With EAM (force field), we obtain for FeCoPdNi (Pmmm, orthorhombic) an arithmetic mean of the Voigt and Reuss shear moduli of 52.62 GPa, a Hill Young's modulus EH of 141.8 GPa, a Hill-averaged Poisson ratio of 0.348, a polycrystalline longitudinal elastic wave velocity vl of 4.888 km s⁻¹, a polycrystalline transverse sound velocity of 2.361 km s⁻¹ and an elastic Debye temperature θD of 342.2 K.

With Stillinger-Weber (force field), we obtain for Zn3STe2 (Cm, monoclinic) (+3% biaxial strain in (010), no Poisson relaxation) a strain energy of 24.11 meV/atom and a mean in-plane normal stress in the tension-positive convention of 4.630 GPa.

Calculations on W3Se4Te2 (P3m1, trigonal) (lattice parameters set to Pt3Se4Te2 values) with rVV10 yield a calculated band gap of 0.00 eV.

With PBEsol, we obtain for AlBN2 (P3m1, trigonal) (-3.6% biaxial strain in (0001), no Poisson relaxation) a calculated band gap of 3.53 eV.

Calculations on LiBiSe3 (R-3c, rhombohedral) with r2SCAN yield a near-Fermi-level density of states (DOS, window half-width ≈ 0.2 eV) of 0.574 states/eV per atom.

With PBE, we obtain for BiSe (Fm-3m, cubic) (at a pressure of 3 GPa) a cell volume per atom of 27.9 Å³/atom. In experiments on BiSe (Fm-3m) at ambient pressure, the volume is 26.87 Å³/atom (diffraction).

With PBEsol, we obtain for GeTiO4 (P312, trigonal) ((0001) biaxial strain, ε = +0.5%) a cell volume per atom of 21.6 Å³/atom.

Calculations on HfTiN2 (C2/m, monoclinic) with r2SCAN yield a mean bond length between the Ti site and its 6 nearest neighbours of 2.197 Å.

Calculations on MnAu2 (I4/mmm, tetragonal) with PBE (remark: doubtful: it includes the strain energy of another functional's geometry) yield a heat of formation of -0.13 eV atom⁻¹.

Calculations on cubic perovskite KNbO3 ((001) biaxial strain, ε = +2%) with PET-MAD-S 1.6+D3(BJ) (machine-learned potential) (remark: without LO-TO splitting) yield a maximum zone-center phonon frequency (no LO-TO splitting) of 458 cm-1. As measured, unstrained KNbO3 (cubic, Pm-3m) has a highest zone-centre phonon of 826 cm⁻¹ (710 K, LO3 mode, IR reflectance).

With GW (G₀W₀@PBE), we obtain for orthorhombic GeS ((100) biaxial strain, ε = +3.6%) a calculated min. direct gap of 1.921 eV. Experiment gives unstrained GeS (Pnma) a smallest direct gap of 1.59 eV (single crystal, 295 K, photoreflectance).

Calculations on MgZn4O5 (P3m1, trigonal) ((0001) biaxial strain, ε = +0.5%) with PBEsol yield a strain energy of 0.326 meV/atom and a mean in-plane normal stress in the tension-positive convention of 1.052 GPa.